C6H6ON2S2 (P21): calculated and measured properties

Volume. In the lab it is 11.79 Å³/atom (203 K, diffraction). Calculations give 11.88 Å³/atom with vdW-DF2, 11.12 Å³/atom with r²SCAN+rVV10, 11.23 Å³/atom with rVV10, 10.59 Å³/atom with PBEsol+D3(BJ), 11.33 Å³/atom with HSE06+D3(BJ), 11.34 Å³/atom with r²SCAN+D3(BJ)-ATM, 12.28 Å³/atom with vdW-DF and 11.21 Å³/atom with r²SCAN+D3(BJ).